Calculated properties

SnS2 (space group Fd-3m, cubic) was studied in GGA-PBE, where its computed smallest direct gap equals 1.273 eV. Experimentally, SnS2 (CdI2 type, P-3m1) has a smallest direct gap of 2.88 eV (single crystal, forbidden direct transitions, optical absorption).

Within PET-OMat-S (machine-learned potential), Hf3CN2 (space group P-3m1) is found to have a volume of 12.0 Å³ per atom.

Within GGA-PBEsol, KIn3 (space group Fm-3m, cubic) is found to have a computed band gap of 0.00 eV.

Within PBE+D3(BJ), HfTiBr6Cl2 (space group P2, monoclinic) is found to have an energy of formation of -1.60 eV per atom.

Within r²SCAN, a neutral cadmium-site vacancy (site 3 of 4) in Cd4Zn2SSe5 (space group P3m1, trigonal) (cell size N_atoms = 36) (remark: doubtful: the moment doesn't fit the electron count, so bands are partly filled on this k-mesh) is found to have a net spin moment of the cell of 0.840 μB and a largest spin moment on one atom of 0.101 μB.

Within r²SCAN, germanium-site antimony in Bi2GeO5 (space group Cmc21, orthorhombic) (1 out of 4) is found to have a lattice constant a of 15.71 Å, a lattice constant b of 5.550 Å, a lattice constant c of 5.553 Å, a mean distance from the doped site to its 4 nearest neighbours of 1.979 Å and a change in volume per atom of 3.252 %.

Within GGA-PBE, a (110)-oriented antifluorite Na2S surface (9.3 Å thin film) is found to have a mean distance to the nearest neighbour of 2.773 Å, a distance between the film's outermost nuclei of 6.829 Å and a shortest distance between two atoms of 2.761 Å.

Within GGA-PBE, HYO2 (space group Pmn21, orthorhombic) is found to have a mean electronic relative permittivity of 3.607 and a long-wavelength refractive index (mean over directions) of 1.899.

Within GGA-PBEsol, a (100)-oriented MgSiO3 surface (space group C2/m, monoclinic) (18.5 Å thin film) is found to have a surface energy of 0.25 J/m².

WC-type VN was studied in GGA-PBEsol, where its density of states within about 0.4 eV of the Fermi level equals 0.204 states/eV per atom.

Within HSE06@PBE, a (010)-oriented InGaAl2S6 surface (space group Cm, monoclinic) (7.4 Å thin film) is found to have a computed smallest direct gap of 1.766 eV.

A neutral fluorine-site vacancy in sellaite (MgF2) (cell size N_atoms = 24) was studied in PBE0@PBE, where its computed widest gap near the Fermi level equals 6.155 eV, its computed gap between filled and empty levels equals 2.305 eV, its net spin moment of the cell equals 1 μB and its largest spin moment on one atom equals 0.038 μB. Experiment gives undoped MgF2 (P42/mnm) a band gap of 12.4 eV (reflectance).

GeCrTe3 (space group R-3) was studied in LDA, where its largest spin moment on one atom equals 3.237 μB. In experiments on GeCrTe3 (R-3), the ordered moment is 3 μB (layered van der Waals crystal, ferromagnetic, single crystal, for Cr, 10 K, magnetization).

Hf4ZrCN4 (space group Imm2) was studied in rev-vdW-DF2, where its density of states within about 0.4 eV of the Fermi level equals 0.279 states/eV per atom and its energy of mixing from Hf4ZrN5 and Hf4ZrC5 in the Immm structure equals -25.62 meV/atom.

SiGeN2O (space group P21, monoclinic) was studied in r²SCAN, where its computed band gap equals 4.47 eV.

Within r²SCAN, a neutral gallium-site vacancy (site 1 of 3) in In2Ga3AlN6 (space group P3m1, trigonal) (36-atom host supercell, chemical potentials taken from the elemental phases) is found to have a defect formation energy of 7.47 eV.